First-principles data

rock-salt LiBr [Fm-3m] / revPBE (remark: without LO-TO splitting) / highest phonon wavenumber at q = 0 (without LO–TO splitting): 113 1/cm; vs measured: LiBr (Fm-3m): highest zone-centre phonon 171 cm⁻¹ (film, 295 K, far-infrared transmission minimum)
rock-salt KF / revPBE+D3 (remark: without LO-TO splitting) / highest phonon wavenumber at q = 0 (without LO–TO splitting): 174 1/cm; vs measured: highest zone-centre phonon 185.8 cm⁻¹
1T-ZrS2 [P-3m1] / PET-MAD, harmonic, on a structure that the potential relaxed and DFT didn't (remark: without LO-TO splitting) / highest phonon wavenumber at q = 0 (without LO–TO splitting): 322 1/cm; vs measured: highest zone-centre phonon 334 cm⁻¹ (1T trigonal, 300 K, micro-Raman spectroscopy)
rutile SnO2 / revPBE (remark: without LO-TO splitting) / highest phonon wavenumber at q = 0 (without LO–TO splitting): 692 1/cm; vs measured: highest zone-centre phonon 776 cm⁻¹ (rutile, B2g Raman)
spinel ZnCo2O4 / revPBE+D3 (remark: without LO-TO splitting) / highest phonon wavenumber at q = 0 (without LO–TO splitting): 692 1/cm; vs measured: ZnCo2O4 (spinel, Fd-3m): highest zone-centre phonon 686.31 cm⁻¹ (A1g, highest Raman mode, cation-disordered electrodeposited film, Raman spectroscopy)
scheelite-type SrMoO4 [I4_1/a] / PBEsol, harmonic, on the crystal relaxed again in that (remark: without LO-TO splitting) / highest phonon wavenumber at q = 0 (without LO–TO splitting): 887 1/cm; vs measured: highest zone-centre phonon 888 cm⁻¹ (spontaneous Raman)
sellaite (MgF2) / vdW-DF-cx (remark: without LO-TO splitting) / highest phonon wavenumber at q = 0 (without LO–TO splitting): 495 1/cm; vs measured: highest zone-centre phonon 511.2 cm⁻¹ (rutile, single crystal, 300 K, Raman spectroscopy)
T′-Nd2CuO4 / RPBE (remark: without LO-TO splitting) / highest phonon wavenumber at q = 0 (without LO–TO splitting): 477 1/cm; vs measured: highest zone-centre phonon 510 cm⁻¹ (single crystal, 300 K, infrared reflectance)
anatase TiO2 [I41/amd] / PBE+D3 (remark: without LO-TO splitting) / highest phonon wavenumber at q = 0 (without LO–TO splitting): 612 1/cm; vs measured: highest zone-centre phonon 639 cm⁻¹ (anatase, powder, Raman)
NdGaO3 [Pnma] / r²SCAN (remark: without LO-TO splitting) / highest phonon wavenumber at q = 0 (without LO–TO splitting): 695 1/cm
tetragonal ZnMn2O4 [I4_1/amd] / B3LYP (remark: without LO-TO splitting) / highest phonon wavenumber at q = 0 (without LO–TO splitting): 679 1/cm; vs measured: highest zone-centre phonon 679 cm⁻¹ (tetragonal spinel, ceramic, 300 K, micro-Raman scattering)
hexagonal V2GeC [P6_3/mmc] / PBEsol, harmonic, on the crystal relaxed again in that (remark: without LO-TO splitting) / highest phonon wavenumber at q = 0 (without LO–TO splitting): 700 1/cm